Calculated properties

Within HSE, As3Ca2Pd6 (P31m) is found to have an average DOS within approximately ±0.4 eV of the Fermi level of 0.224 states/eV per atom.
A zinc substitutional on gallium (ZnGa) in Al2GaSb3 (P2) (1 in 4) was studied in r²SCAN, where its substitution energy equals 0.6 eV.
Within TM, YB6 (Pm-3m) is found to have an average DOS within approximately ±0.4 eV of the Fermi level of 0.122 states/eV per atom.
In the lab, Ba2O4Ti (P21/c) shows a formation enthalpy of -3.321 eV per atom. Ba2O4Ti (P21/c) was studied in GGA-PBEsol, where its formation energy equals -3.1 eV/atom.
The (010) surface of UReB4 (Cmmm) (4.6 Å film) was studied in GGA-PBEsol, where its WF equals 3.3 eV.
As measured, B7Mg (Imma) has a band gap of 1.9 eV (single crystal, UV-vis spectroscopy). B7Mg (Imma) was studied in LDA, where its computed widest DOS gap near the Fermi level EF equals 1.438 eV and its computed highest occupied to lowest unoccupied eigenvalue gap equals 1.438 eV.
Within SevenNet-l3i5 (machine-learned potential), Zn8Se3Te5 (Cm) is found to have a B0 of 48 GPa.
Within HSE, a (11-20)-oriented surface of Cd3Mg2S3Se2 (R3m) (4.1 Å film) is found to have a computed E_gap of 3.3 eV.